intermetallic Nb₃W₂Mo₄ in P3̄m1, (0001) slab by RPBE -> RPBE molecular adsorption energy of CO -1.88 eV
CoNb4S8 in P63/mmc by r²SCAN -> elastic shear modulus 58 GPa, Young modulus 139 GPa
MgCuAs in Pnma by r2SCAN+rVV10 -> elastic shear modulus 42 GPa, Young modulus 110 GPa
L12 LaPd3 in Pm-3m, no spin by r²SCAN -> mass per unit volume 10.26 g/cm³, E_coh per atom 4.88 eV/atom, density of states at the Fermi level 0.23 per eV per atom
Sr₁₆Rh₈Ta₇NbO₄₈ in I4/m by r2SCANh -> computed VBM–CBM gap 2.54 eV
Ti5VIr6 in Immm, (121) surface by r²SCAN -> surface energy σ 2.55 J m-2
titanium nitride Ti₈N₇ in Fm3̄m by r²SCAN -> mass per unit volume 5.29 g/cm³, decomposition energy ΔE_d (compound minus competing phases) 18 meV atom⁻¹, E_coh per atom 6.59 eV/atom, density of states at the Fermi level 0.64 per eV per atom
LiCrSi2O6 in C2/c by r2SCAN+U -> elastic shear modulus 79 GPa, Young modulus 198 GPa
lithium zirconium germanide LiZrGe in P4/nmm by r²SCAN -> bulk modulus B 81 GPa
intermetallic Fe₅Pt₆Al in Cmmm, neutral Fe vacancy (V(Fe)) by r²SCAN -> vacancy-induced change in total magnetic moment -2.71 μ_B
strontium lead iodide Sr₃PbI₈ in P1̄, (21̄1) slab by r²SCAN -> surface energy σ 0.15 J m-2
rutile ZnF₂ by r2SCAN+rVV10 -> computed E_g^dir 4.22 eV; vs measured: band gap = 7.0 eV
ilmenite-type ZnSnO₃ by DD-r2SCANH with spin-orbit coupling -> computed VBM–CBM gap 4.42 eV; vs measured: band gap = 3.7 eV (powder, optical absorption)
intermetallic Zr₂Al in I4/mcm, (001) slab by r²SCAN -> E_vac − E_F 4.40 eV
LaHSiO₃ in P6̄2c by r2SCAN, harmonic -> r2SCAN wavenumber of the lowest Γ-point optical phonon (negative when imaginary) 62 cm⁻¹, largest vibrational wavenumber at the Brillouin-zone centre (r2SCAN, LO shift omitted) 1155 cm⁻¹, minimum r2SCAN phonon frequency at cell-doubling zone-boundary points (negative if imaginary) 45 cm⁻¹, largest-magnitude imaginary frequency in the r2SCAN phonon spectrum (shown as negative, 0 if none) 0 cm⁻¹, highest frequency in the r²SCAN phonon dispersion 1208 cm⁻¹, r²SCAN mean phonon frequency 519 cm⁻¹
barium copper oxide BaCu₂O₂ in I4₁/amd by HSE -> computed VBM–CBM gap 2.60 eV
bismuth thorium telluride BiThTe in P4/nmm by r²SCAN -> minimum site-exchange energy of two unlike atoms 0.39 eV
uranium cobalt arsenide UCoAs₂ in P4/nmm, (101) slab, slab: large by r²SCAN -> C adsorption energy (r2SCAN) 2.99 eV
Bi₃SbSe₆ in P2₁/m by r2SCAN+rVV10 -> bulk modulus B 31 GPa
titanium germanide Ti₃Ge in I4̄ by r²SCAN -> minimum site-exchange energy of two unlike atoms 2.16 eV
Zn4Sn3RuP16O48 in P1 by r²SCAN -> atomic volume 13.0 A^3/atom
manganese cobalt silicide Mn₃CoSi₄ in R3, interstitial Br atom (Brᵢ) by r²SCAN -> total magnetic moment of the cell with one extra Br atom relative to the pristine cell -3.8 μ_B
Ag₂ZnGeTe₄ in I4̄, start: HSE06 by G0W0@HSE06 -> smallest direct quasiparticle gap from G0W0 on top of HSE06 1.16 eV, E_g^dir − E_g (HSE06+G0W0) 0.00 eV
scandium titanium rhodium boride Sc₈Ti₉RhB₃₆ in R3̄m, (011̄2) slab by GGA-PBEsol -> surface energy σ 2.98 J m-2
SrGaGe in P63/mmc, (10-14) surface by r²SCAN -> surface energy σ 0.59 J m-2
BaSn3 in P63/mmc by r²SCAN -> elastic shear modulus 16 GPa, Young modulus 41 GPa
K2SrV4O12 in P4/nbm by r2SCAN+U -> mass per unit volume 2.94 g/cm³, decomposition energy ΔE_d (compound minus competing phases) -3 meV atom⁻¹
intermetallic Sr₃Pd₂Cu in Pnma, (001) slab by r²SCAN -> surface energy σ 0.60 J m-2
copper cadmium gallium selenide CuCd₂GaSe₄ in I4̄2m, interstitial O atom (Oᵢ) by the study of a defect (r2SCAN+rVV10, against HSE06's band edges) -> defect formation energy for a midgap Fermi level, minimized over the allowed atomic chemical potentials 1.99 eV, formation energy of the interstitial with the Fermi level at midgap, referenced to the pure element -0.44 eV
lutetium bismuth phosphide Lu₄BiP₃ in I4/mmm by r2SCAN+rVV10 -> atomic volume 23.0 A^3/atom
intermetallic Li₃CuAg₄ in I4/mmm by r²SCAN -> elastic shear modulus 15 GPa, Young modulus 40 GPa
yttrium molybdenum oxide Y₂Mo₃O₁₂ in Pba2, (001) slab by r²SCAN -> surface energy σ 0.59 J m-2